Calculated properties

Calculations on La3S4 (I-43d) with GGA-PBEsol yield a London penetration depth without defects of 132 nm, a coherence length without defects of 8 nm, a spread of the superconducting gap over the Fermi surface of 13 % and a product of λ and the phonons' mean square energy of 364 meV².

With Boltzmann equation in PET-MAD, on a structure that the potential relaxed and DFT didn't, we obtain for rhombohedral Be7Al2SiB2O15 (R3m, no. 160) (temperature: 300, grain: 20) a mean lattice thermal conductivity in grains of 20 nm at 300 K by the Boltzmann equation in a learned potential of 6.33 W/(m K).

With Meep, on r2SCAN with the gap of HSE06, we obtain for rhombohedral TlLaSn3Se5 (R3m, no. 160) (gap: HSE06, wavelength: 450, period: 123, width: 37, height: 185) a wire-grid extinction ratio at 450 nm of 45.3 dB and a wire-grid transmittance at 450 nm of 56 %.

With r²SCAN, we obtain for rhombohedral Sr4CdSi7 (R3, no. 146) a formation energy of -0.39 eV/atom.

Calculations on tetragonal Lu2Pt2BiSb (I-42d, no. 122) with r2SCAN+rVV10 yield a density of 12.78 g/cm³, an energy above competing phases of 0 meV/atom, a cohesive energy of 5.66 eV/atom and a states at Fermi level of 0.01 per eV per atom.

Experiment gives OsSb2 (Pnnm) a formation enthalpy of -22.2 kJ/mol, or -0.0767 eV/atom (powder, high-temperature direct synthesis calorimetry). With r²SCAN, we obtain for marcasite-type osmium diantimonide a formation energy of -0.06 eV/atom.

With r2SCAN+rVV10, we obtain for orthorhombic Mg2PdAgGeSb (I2_12_12_1, no. 24) a least plasma energy over polarisations of 4.70 eV, a ratio of the second-greatest to the greatest of the three principal plasma energies of 1, a share of sunlight that a flat surface absorbs of 37 %, a transmittance of daylight through a film 10 nm thick of 76 %, a plasmonic quality −ε1/ε2 at 633 nm of 1.23 and a reflectance at 633 nm of 58 %.

With r²SCAN, we obtain for Ti3InC2 MAX phase (spin-orbit: if heavy) a resistivity at 300 K of a square wire 8 nm wide in r2SCAN, with any correction for spin-orbit coupling of 22.5 μΩ cm.